Calculated properties

## CaMg2CdSe4 (space group I4/mmm)
PBEsol results
V/N: 22.3 A^3/atom

## Al1 Mn2 Zn1 (space group P4/mmm)
r²SCAN-L results
magnetic moment per atom: 1.41 Bohr magnetons per atom

## Pt1 Si1 Y2 (space group Amm2)
r2SCAN results
V/N: 22.3 A^3/atom

## Au1 C1 Mn2 (space group R-3m), Li substitutional on Au, 14.3% Li doping
HSE06 results
DOS within ~0.4 eV of E_F: 0.282 states/eV per atom
degree of spin polarisation around E_F: 3.06 %
net spin magnetisation per cell: 47.72 Bohr magnetons
max. atomic spin moment m_s: 3.626 Bohr magnetons

## Ti2CSb (space group R-3m), (11-20) surface, 9.6 Å film
vdW-DF-cx results
workfunction: 4.10 eV

## Hg1 K2 P2 Rb2 (space group R-3m), Sb substitutional on P, 1/8 substitution
RS-DDH results
calculated widest gap in the density of states around E_F: 1.982 eV
calculated electronic gap between occupied and empty levels: 1.982 eV

## Be1 Mg1 Te3 Zn1 (space group P3m1)
r2SCAN results
V/N: 28.2 A^3/atom

## L21 MnCo2Al
PBEsol+DMFT results
largest long-lived d-shell local moment in the paramagnetic state: 3.190 Bohr magnetons
largest instantaneous d-shell moment m_inst: 3.423 Bohr magnetons

## Br5 Cl1 Cs2 Ir1 (space group I4mm)
PBEsol results
magnetic moment per atom: 0.11 Bohr magnetons per atom

## CsFeMo2O8 (space group P-3m1), neutral O vacancy (3-fold site), 36-atom cell
PBEsol results
remark: not the ground state
average outward relaxation of the first-neighbor shell around the defect: -0.299 Å
maximum atomic displacement in the host lattice: 1.509 Å

## CaSnO3 (space group R-3), Ag substituting for Ca, 1 in 8
HSE06 results
calculated widest gap in the density of states around E_F: 2.548 eV
calculated electronic gap between occupied and empty levels: 1.105 eV
net spin magnetisation per cell: 1 Bohr magnetons
max. atomic spin moment m_s: 0.479 Bohr magnetons
experimental value: undoped CaSnO3 (R-3): band gap 4.4 eV (powder, optical absorption)

## ω-WB2, Se substitutional on B (site 3 of 3), 1/32 substitution
PET-MAD-S 1.6 (machine-learned potential) results
substitutional energy: 4.64 eV

## Y5Zn (space group P4/mmm), (110) surface, 10.0 Å film
PET-OMAD-S (machine-learned potential) results
surface formation energy: 0.87 J m⁻²

## Co6 Ir1 Ta1 (space group P4/mmm)
r2SCAN results
cell length a: 3.613 Å
lattice parameter c: 7.338 Å

## ordered SnAs0.8P0.2(100) slab (space group I4/mmm), film thickness 6.0 Å
HISS results
remark: doubtful: it includes the strain energy of another functional's geometry
surface formation energy: 0.61 J m⁻²

## Y3Co7Si2 (space group C2/m), Ga substituting for Si, 1 in 6
r2SCAN results
substitutional energy: 0.66 eV

## Sb1 Ti3 (space group I4/mcm)
PBEsol results
DOS within ~0.4 eV of E_F: 1.041 states/eV per atom

## Y5SbSe4 (space group C2/m)
PBEsol results
DOS within ~0.4 eV of E_F: 0.472 states/eV per atom

## Hf3 Sb1 (space group P1), As substitutional on Sb, 1/8 substitution
r2SCAN results
DOS within ~0.4 eV of E_F: 0.609 states/eV per atom

## Sc3MnAl3Si2 (space group P31m), Sn substituting for Si, 1 in 6
r2SCAN results
remark: not the ground state
net spin magnetisation per cell: 5.534 Bohr magnetons

## Al6 Ba5 (space group P-6m2), K substitutional on Ba (5-fold site), 1/15 substitution
HSE06 results
substitutional energy: 0.99 eV

## C1 Ge10 Si1 Sn4 (space group P1)
MACE-MPA-0 (machine-learned potential) results
V/N: 24.3 A^3/atom

## Ag1 Cu1 Ge1 Te4 Zn1 (space group I-4)
r²SCAN+SOC results
remark: doubtful: it includes the strain energy of another functional's geometry
formation enthalpy: -0.20 eV per atom

## C5 Hf2 Ta4 (space group C2/m), Si substitutional on C (next to 6 Hf), 1/15 substitution
PET-OMAD-S (machine-learned potential) results
substitutional energy: 1.20 eV